AuI (space group Fddd) by LDA → computed largest energy gap near the Fermi level 1.752 eV, computed energy gap between occupied and unoccupied states 1.752 eV
Cd3Zn2S5 (space group Imm2, orthorhombic), neutral interstitial cadmium, 30-atom simulation cell by r²SCAN → computed largest energy gap near the Fermi level 1.154 eV, computed energy gap between occupied and unoccupied states 0.684 eV
LaY3Sc4O12 (space group Pm, monoclinic), lutetium-for-scandium substitution (site 2 of 2), 1/8 substitution by DD-r2SCANH → computed largest energy gap near the Fermi level 6.974 eV, computed energy gap between occupied and unoccupied states 6.974 eV
InAs by HSE06 → computed largest energy gap near the Fermi level 0.372 eV, computed energy gap between occupied and unoccupied states 0.372 eV [measured: band gap = 0.35 eV (zincblende, 298 K, direct)]
In3Al4P6As (space group Cm, monoclinic), germanium-for-aluminum substitution (site 3 of 4), 1/12 substitution by r²SCAN → computed largest energy gap near the Fermi level 1.395 eV, computed energy gap between occupied and unoccupied states 0.000 eV
rhombohedral BaTiO3, magnesium-for-barium substitution, 1/9 substitution by HSE06 → computed largest energy gap near the Fermi level 4.120 eV, computed energy gap between occupied and unoccupied states 4.120 eV [measured: BaTiO3 (perovskite): band gap = 3.2 eV (approximate, undoped)]
Al5P3Sb2 (space group Imm2, orthorhombic), neutral vacancy on the phosphorus sublattice (site 1 of 2), 50-atom simulation cell by r2SCAN+D4 → computed largest energy gap near the Fermi level 0.663 eV, computed energy gap between occupied and unoccupied states 0.000 eV
Mg2GeO4 (space group Imma), Ti substituting for Ge, 1 in 4 by GW (G0W0@r2SCAN) → computed largest energy gap near the Fermi level 5.597 eV, computed energy gap between occupied and unoccupied states 5.597 eV [measured: Mg2GeO4 (spinel, Fd-3m): optical gap = 5.1 eV (film, spectroscopic ellipsometry)]
In3GaAs4 (space group P-4m2, tetragonal) by HSE06 → computed largest energy gap near the Fermi level 0.477 eV, computed energy gap between occupied and unoccupied states 0.477 eV [measured: In3GaAs4 (alloy, F-43m): band gap = 0.57 eV (13 K, photoluminescence)]
K2NaAg3C6N6 (space group P-31m, trigonal), neutral interstitial potassium, 54-atom simulation cell by AM05 → computed largest energy gap near the Fermi level 2.468 eV, computed energy gap between occupied and unoccupied states 0.000 eV
glaserite-type Rb3LuP2O8, neutral vacancy on the rubidium sublattice (7-fold site), 42-atom simulation cell by r²SCAN → computed largest energy gap near the Fermi level 5.535 eV, computed energy gap between occupied and unoccupied states 0.000 eV
cubic Mg2Ge, tellurium-for-germanium substitution, 1/16 substitution by r²SCAN → computed largest energy gap near the Fermi level 0.343 eV, computed energy gap between occupied and unoccupied states 0.000 eV [measured: undoped Mg2Ge (Fm-3m): band gap = 0.57 eV (optical indirect gap)]